Calculated properties

Task: estimate the r2SCAN0 result for B3Ca4LaO10 (Cm, #8).
Answer: calculated band gap 7.14 eV

Q: What does r2SCANh give for GdIn3 (Pm-3m, #221) (remark: in its own antiferromagnetic order)?
A: The magnetic moment is 0.00 μB per atom.

Q: What does PBE0 give for ScSI (Pmmn)?
A: The calculated least direct gap is 3.60 eV.

Task: estimate the revPBE result for CNb2Sn MAX phase.
Answer: lattice constant a 3.276 Å and lattice constant c 13.976 Å
Experimentally, CNb2Sn (P63/mmc) has a = 3.2, c = 13.8 Å.

Q: What does r2SCAN0 give for Tb4GaSbS9 (Aea2) (on the r2SCAN structure) (remark: 4f levels left out)?
A: The calculated least direct gap is 4.08 eV.
Experiment gives it a band gap of 2.44 eV (orthorhombic).

Q: What does HSE06, corrected for spin-orbit coupling give for ferroelectric P2S6Sn2 (remark: it relaxed far from the starting structure)?
A: The formation energy is -0.38 eV per atom.

Task: estimate the optB86b-vdW result for GaKSe4Sn (I222, #23).
Answer: formation energy -0.69 eV per atom

Q: What does vdW-DF3-opt2 give for CsGdHgSe3 (Cmcm, #63)?
A: The spin moment of Gd is 6.89 μB.

Task: estimate the MS2, Reuss's bound, as under hydrostatic pressure result for BrCuSe3 (Pmna, #53).
Answer: bulk modulus 14 GPa

Q: What does BLYP give for rhodochrosite (CMnO3) (R-3c, #167) (remark: in its own antiferromagnetic order)?
A: The magnetic moment is 0.00 μB per atom.

Task: estimate the vdW-DF3-opt2 result for Na2O13Ti6 (C2/m, #12).
Answer: volume 12.2 Å³ per atom
In the lab, Na2O13Ti6 (C2/m) shows a volume of 12.20 Å³/atom (diffraction).

Q: What does MS2 give for La3Si2 (P4/mbm)?
A: The magnetic moment is 0.05 μB per atom.

Q: What does r2SCAN+D3 give for CoGa2O4 (Imma, #74)?
A: The lattice constant a is 5.755 Å, the lattice constant b is 5.911 Å and the lattice constant c is 8.344 Å.

Q: What does r²SCAN give for InPS4 (I-4, #82)?
A: The lattice constant a is 5.757 Å and the lattice constant c is 9.043 Å.
Experiment gives InPS4 (I-4) a = 5.623 Å (tetragonal).

Q: What does SCAN give for Cs2Hg3I8 (Cm, #8)?
A: The calculated band gap is 2.01 eV.

Task: estimate the revPBE+D3 result for NdVO4 (I41/amd) (remark: the highest polar mode's).
Answer: TO phonon at Γ 791 cm⁻¹

Task: estimate the BLYP result for siderite (FeCO3) (R-3c).
Answer: lattice constant a 4.763 Å and lattice constant c 15.744 Å
Experimentally, it has a = 4.689, c = 15.373 Å (siderite, calcite type).

Task: estimate the BLYP result for Te3Tl2 (Cc, #9) (remark: it relaxed far from the starting structure).
Answer: formation energy -0.22 eV per atom
As measured, Te3Tl2 (C2/c) has a formation enthalpy of -90.2 kJ/mol (at 298 K, by electromotive force measurements).

Task: estimate the OFR2 result for chalcopyrite ZnSnAs2 (I-42d).
Answer: bulk modulus 62 GPa

Q: What does PBE give for rutile-type O2Os?
A: The lattice constant a is 4.511 Å and the lattice constant c is 3.211 Å.
In the lab, O2Os (P42/mnm) shows a = 4.51, c = 3.19 Å (tetragonal).

Task: estimate the r2SCANh result for Bi2Cl8Hg3S2 (C2/m, #12).
Answer: volume 27.3 Å³ per atom
As measured, it has a volume of 26.40 Å³/atom (293 K, diffraction).

Q: What does r2SCAN+D3 give for Ni2TaAl (Fm-3m)?
A: The lattice constant a is 5.908 Å.
In experiments on Ni2TaAl (Fm-3m), a = 5.96 Å.

Task: estimate the revPBE+D3 result for Eu3S4 (I-43d, #220).
Answer: spin moment of Eu 6.42 μB

Task: estimate the HSEsol result for CsH2O4P (P21/m, #11).
Answer: Debye temperature 249 K

Q: What does r2SCAN+rVV10 give for GaS9SbSm4 (Aea2, #41)?
A: The volume is 22.6 Å³ per atom.
As measured, it has a volume of 22.52 Å³/atom (293 K, diffraction).

Q: What does r2SCAN+D3 give for CuAl2-type BMn2?
A: The lattice constant a is 5.078 Å and the lattice constant c is 4.208 Å.
Experimentally, it has a = 5.148, c = 4.208 Å (CuAl2 type, X-ray diffraction).

Q: What does HSEsol give for α-O6SrTa2?
A: The calculated band gap is 4.85 eV.
Measurements on it find a band gap of 4.4 eV (orthorhombic).

Q: What does r2SCAN0 give for NbSe3 (P21/m, #11)?
A: The lattice constant a is 10.299 Å, the lattice constant b is 3.490 Å, the lattice constant c is 15.827 Å and the cell angle β is 109.32 degrees.

Q: What does LDA give for B20 MnSi (P213)?
A: The volume is 10.9 Å³ per atom.
Measurements on MnSi (P213) find a volume of 11.82 Å³/atom (diffraction).

Q: What does PBEsol give for AgAuTe4 (P2/c, #13) (remark: without LO-TO splitting)?
A: The highest zone-center phonon is 168 cm⁻¹.
When it is measured, the highest zone-centre phonon is 158 cm⁻¹ (300 K, polarized Raman).

Q: What does OFR2 give for rhombohedral Bi2Te3?
A: The volume is 34.9 Å³ per atom.
In experiments on it, the volume is 33.95 Å³/atom (diffraction).

Q: What does r2SCAN+D4 give for half-Heusler MnNiSb (F-43m, #216)?
A: The calculated band gap is 0.00 eV.
In the lab, it shows a band gap of 0 eV (C1_b half-Heusler, metallic, no gap).